Calculated properties

NaSr3Sb2H (Immm); HSE06; calculated energy gap: 1.5 eV
3R-MoTe$_2$ (R3m); r²SCAN+rVV10; volume: 26 Å³ per atom; vs measured: MoTe2 (P63/mmc): volume 24.96 Å³/atom (diffraction)